DFT results

| Compound | Symmetry | Case | Functional | Remark | Result | experiment |
|---|---|---|---|---|---|---|
| TiTaCr4 | No. 216 | (110) plane strained biaxially by -2% | r²SCAN+rVV10 | - | calculated band gap 0.00 eV | - |
| PdCuAsO | P4/nmm | - | WC | - | density of states within about 0.2 eV of the Fermi level 0.534 states/eV per atom | - |
| Rh2Co3Ni | No. 12 | - | r²SCAN | without LO-TO splitting | highest zone-center phonon frequency 277 cm⁻¹ | - |
| CrB-type TaB | - | (001) plane strained biaxially by +1.6% | HSE06 | - | volume 11.4 Å³ per atom | unstrained TaB (Cmcm): volume = 11.21 Å³/atom (diffraction) |
| GaBr2I | No. 2 | pressurized to 2 GPa | HSE06+D3(BJ) | - | volume 29.8 Å³ per atom | - |
| YScIn2N4 | No. 99 | - | r²SCAN | - | formation energy -1.00 eV per atom | - |
| LaIr2B2N | No. 139 | - | r²SCAN | - | resistivity from phonons at 300 K (in the basal plane) 17.84 μΩ cm; resistivity from phonons at 300 K (along c) 17.20 μΩ cm; electron-phonon coupling constant λ 0.296; electrons' mean free path at 300 K 16.36 nm | - |
| Al2WMo | No. 225 | - | r²SCAN | - | lowest optical phonon at the zone centre (negative if imaginary) 99.20 cm⁻¹ | - |